Calculated properties

According to MACE-MPA-0 (machine-learned potential), FeSi (P6/mmm) (remark: without LO-TO splitting) has a top zone-centre optical mode of 343 1/cm. As measured, FeSi (cubic B20, P213) has a highest zone-centre phonon of 436 cm⁻¹ (Raman scattering).
According to r2SCAN+rVV10, Al3Co4Ge (Pmmm) (remark: doubtful: it includes the strain energy of another functional's geometry) has an enthalpy of formation of -0.42 eV atom⁻¹.
According to DFT-r2SCAN, Al3PAs2 (P3m1) (+2% uniaxial strain along [1-100]) has a V/N of 22.3 Å^3/atom.
At the DFT (LDA) level, ZnGeTe2 (R3m) shows an enthalpy of formation of -0.16 eV atom⁻¹.
According to DFT-PBEsol, RbHS (Cmcm) (remark: without LO-TO splitting) has a top zone-centre optical mode of 2535 1/cm.
At the DFT-r2SCAN level, CuAgLi (P3m1) (lattice parameters set to PdAgCu values) shows a ρ(300 K) of 8.5 μΩ·cm.
According to DFT-HSE06, Sc5InGaN7 (R3m) has an electron effective mass of 0.45 mₑ.
At the DFT (LDA) level, WNbHfC2 (R3m) shows a DOS within ~0.2 eV of EF of 0.300 states/eV per atom.